First-principles data

Formula & Space group & System & measured & Method & Remark & Result \\
\hline
PbHfO₃ & #55 & - & volume 14.10 Å³/atom (100 K, diffraction) & SCAN & - & average volume per atom 13.9 Å³ per atom \\
YAu₂ & #139 & - & a = 3.691, c = 8.959 Å (MoSi2 type) & revPBE+D3 & - & cell parameter a 3.666 Å; lattice parameter c 8.970 Å \\
Cr3Si & Pm-3n & - & - & rev-vdW-DF2 & - & net spin moment 0.00 Bohr magnetons per atom \\
tetragonal SrMoO₄ & - & - & highest zone-centre phonon 887 cm⁻¹ (powder, Raman) & vdW-DF3-opt2 & without LO-TO splitting & highest phonon wavenumber at q = 0 (without LO–TO splitting) 875 cm⁻¹ \\
BaAg₂SnS₄ & #23 & - & a = 6.885, b = 7.122, c = 8.136 Å (single crystal, single-crystal X-ray diffraction, on the paper's own axes) & r²SCAN0 & - & cell parameter a 6.866 Å; b 7.198 Å; lattice parameter c 8.177 Å \\
Ca₂N & #166 & - & a = 3.627, c = 18.972 Å (298 K, diffraction) & OFR2 & - & cell parameter a 3.571 Å; lattice parameter c 19.045 Å \\
1T-TiS₂ & - & - & volume 19.14 Å³/atom (diffraction) & optB86b-vdW & - & average volume per atom 18.8 Å³ per atom \\
rock-salt KBr & Fm-3m & - & formation enthalpy -390.4 kJ/mol & DFT (r2SCAN) & - & enthalpy of formation -1.99 eV/atom \\
L21 Ni₂NbAl & - & - & - & DFT (r2SCAN) & - & enthalpy of formation -0.45 eV/atom \\
pyrochlore Y₂Ti₂O₇ & - & - & bulk modulus 204 GPa (high-pressure X-ray diffraction) & vdW-DF3-opt2 & - & bulk elastic modulus 196 GPa \\
Nb5Si3 & I4/mcm & - & a = 6.571, c = 11.889 Å (α, Cr5B3 type) & revPBE & - & cell parameter a 6.624 Å; lattice parameter c 11.966 Å \\
cubic Sc₂O₃ & #206 & r2SCAN-optimized structure & band gap 6.3 eV (bixbyite) & hybrid DFT (HSE06) & - & calculated electronic band gap 5.72 eV \\